Computed values

ordered TiRhSb0.5As0.5 [No. 115] by r2SCAN (remark: without LO-TO splitting) → highest phonon wavenumber at q = 0 (without LO–TO splitting) 288 cm-1
TaB2 [Pmmn] by PBEsol → average DOS within approximately ±0.2 eV of the Fermi level 0.489 states/eV per atom, polycrystalline shear modulus in the Voigt-Reuss-Hill approximation 155.0 GPa, Hill Young's modulus EH 387.9 GPa, direction-averaged ωp 4.645 eV, product of resistivity and electron mean free path, averaged over directions 10.52 10⁻¹⁶ Ω m², ν_VRH 0.251; vs measured: TaB2 (P6/mmm): shear modulus 228 GPa (powder), Young's modulus 551 GPa (powder)
Hf2CrN3 [Immm], +1.5% biaxial strain in the (001) plane, other dimensions held by PBEsol (remark: without LO-TO splitting) → highest phonon wavenumber at q = 0 (without LO–TO splitting) 608 cm-1
ordered K0.5Rb0.5AlTe2 [No. 10] by TASK → electron effective mass m* 0.83 m0
Nb3Co [Pm-3n], on the lattice of Nb3Rh by LDA → net spin moment 0.00 μ_B/atom
Ca4AsPO [No. 107] by PET-OMat-S+D3(BJ) (machine-learned potential) → polycrystalline shear modulus in the Voigt-Reuss-Hill approximation 45.24 GPa, Hill Young's modulus EH 109.6 GPa, c11 139.8 GPa, c12 26.27 GPa, c13 30.61 GPa, c33 116.8 GPa
Li2ThGeSe4 [No. 10] by PET-MAD-S 1.6 (machine-learned potential) → polycrystalline shear modulus in the Voigt-Reuss-Hill approximation 26.15 GPa, Hill Young's modulus EH 64.80 GPa, ν_VRH 0.239, longitudinal wave velocity of the polycrystalline aggregate 3.683 km s⁻¹, polycrystalline shear wave velocity 2.158 km s⁻¹, Debye temperature from elastic constants 248.9 K
cubic perovskite barium metasilicate by LDA (remark: doubtful) → hole conductivity effective mass (directional harmonic mean) 0.630 m0
CaZn2AlSi (calcium zinc aluminum silicide) [No. 44] by r²SCAN+rVV10 → theoretical band gap Eg 0.00 eV
ordered NbAs0.125P0.875 [No. 35] by MS0 → theoretical band gap Eg 0.00 eV
cubic tungsten trioxide, +1.2% equibiaxial strain in (111) by HSE06 (remark: without LO-TO splitting) → highest phonon wavenumber at q = 0 (without LO–TO splitting) 571 cm-1
Mg-Y-Ir-Ga compound MgYIr2Ga2 [No. 164] by r²SCAN+rVV10 → ΔEf -0.71 eV atom⁻¹
KTlH2F4 [No. 97] by r2SCAN → theoretical band gap Eg 5.00 eV
ordered K0.25Rb0.75ClF [No. 38], +1.8% shear deformation between [001] and [100] by HSE06 → theoretical direct band gap 4.772 eV, strain energy 0.072 meV/atom, shear stress τ 0.050 GPa
ordered Mo0.75W0.25O3 [No. 1], +3% equibiaxial strain in (001) by r2SCAN → average volume per atom 13.5 Å^3/atom
Pt-Cu-Ni compound Pt10CuNi [No. 44] by PET-OMat-S (machine-learned potential) → average volume per atom 15.1 Å^3/atom